Computed values

| compound | space group | case | functional | remark | result | experiment |
|---|---|---|---|---|---|---|
| rock-salt BaSe | Fm-3m | - | GW (G0W0 from PBE) | - | calculated direct band gap 3.402 eV | smallest direct gap 3.66 eV (NaCl type, single crystal, 2 K, direct gap at X point) |
| beta-Hg2MoO4 | P21/c | +2.4% uniaxial strain along [001] | rev-vdW-DF2 | doubtful | effective mass of electrons 1.32 m_0 | - |
| Ba2SiVS6 | P-3m1 | on the lattice of Ba2TiVS6 | LDA | doubtful | DOS spin polarization near EF 85.34 %; largest atomic spin magnetic moment 0.913 Bohr magnetons | - |
| TiNaTeSe | R3m | at 8 GPa | PBEsol | - | volume 20 Å³/atom | - |
| B1 lithium chloride | - | (110) in-plane biaxial strain of +2.4% | PBEsol | doubtful | reciprocal of the direction-averaged inverse hole effective mass 1.104 m_0 | - |
| GaSi | F4̄3m | - | SevenNet-0 (machine-learned potential) | - | volume 22 Å³/atom | - |
| rubidium bromide | Pm3̄m | - | WC | - | calculated direct band gap 4.502 eV | RbBr (Fm-3m): band gap 7.7 eV (single crystal) |
| MnSbSe₃ | C2/m | - | LDA | - | largest atomic spin magnetic moment 2.594 Bohr magnetons | - |
| AgF₆KSi | F4̄3m | - | PBE+D3(BJ) | without LO-TO splitting | ω_max(Γ) 687 cm⁻¹ | - |
| GeMg₂O₄Zn | Amm2 | - | HSE06 | - | calculated band gap Eg 2.2 eV | - |
| AgF₄NiTl | I4mm | - | PBE | - | magnetic moment 0.3 μB/atom | - |
| BaMn₂O₅Y | P4/mmm | +2.4% [001] uniaxial strain | RPBE | not the ground state | calculated band gap Eg 0.0 eV | - |
| indium | Pm3̄m | - | PBEsol+D3(BJ) | - | volume 26 Å³/atom | In (I4/mmm): volume 26.14 Å³/atom (diffraction) |
| AlInO₃ | R3m | (112̄0) in-plane biaxial strain of -1% | r2SCAN+rVV10 | - | calculated direct band gap 3.205 eV | - |
| zinc-blende AlAs | F-43m | - | LDA | - | static k value 12 | static permittivity 10.1 (zincblende, 298 K) |
| N₂NbTi | P321 | - | PBEsol | - | density 6.521 g/cm³; ⟨dNN⟩ 2.041 angstrom; unit cell dimension a 5.117 angstrom; c 5.686 angstrom; avg. 1NN shell distance (Ti site) 2.097 angstrom | - |